Simulation summary

DFT-PBE run on α-quartz silicon dioxide, +1% uniaxial strain along [11-20] finished: average electron effective mass = 0.57 mₑ [experiment: SiO2 (amorphous): electron mass = 0.5 m_e (film, tunnelling effective mass, thermally grown thin oxide, Fowler-Nordheim tunnelling)]
revPBE+D3 run on Cd3HgSTe3 [#44] finished: average electron effective mass = 0.07 mₑ
PW91 run on C3Si2Sn [#156] finished: average electron effective mass = 0.31 mₑ
DFT-PBEsol run on BeS2Zn [#160], +3% biaxial strain in the (0001) plane finished: average electron effective mass = 0.42 mₑ
GFN1-xTB (tight binding) run on AlB7N8 [Imm2] (remark: doubtful: it relaxed to a cell whose proportions differ from the given one's by over 8%) finished: average electron effective mass = 1.26 mₑ
DFT-PBEsol run on AlO6ScY2 [#87] finished: average electron effective mass = 0.81 mₑ
DFT-PBE run on Cd3PbSe2Te2 [#6] finished: average electron effective mass = 0.29 mₑ
vdW-DF-C09 run on SnSi4C5 [I-4m2] finished: average electron effective mass = 0.29 mₑ
DFT (r2SCAN) run on ZnSe (zinc(II) selenide) [#156], on the lattice of ZnS finished: average electron effective mass = 0.15 mₑ [experiment: unstrained ZnSe (F-43m): electron mass = 0.13 m_e]
DFT-PBEsol run on Ba2HfO6Pb [#225], on the lattice of Ba2PbTiO6 (remark: doubtful) finished: average electron effective mass = 0.40 mₑ
PW91 run on Ga3P2As [P3m1], +1.8% shear strain between [1-100] and [0001] (remark: doubtful) finished: average electron effective mass = 0.18 mₑ
DFT-PBEsol run on KLiNb2O6 [#146] finished: average electron effective mass = 0.97 mₑ
DFT-PBEsol run on PSbSiZn [#24] finished: average electron effective mass = 0.14 mₑ
PBE+D3(BJ) run on Ba2F8PbSn [#99] finished: average electron effective mass = 0.64 mₑ
PBE+D3(BJ) run on GeN4Si2 [#11], +1% uniaxial strain along [010] finished: average electron effective mass = 0.42 mₑ
DFT (LDA) run on AlB2N2P [#38] finished: average electron effective mass = 0.34 mₑ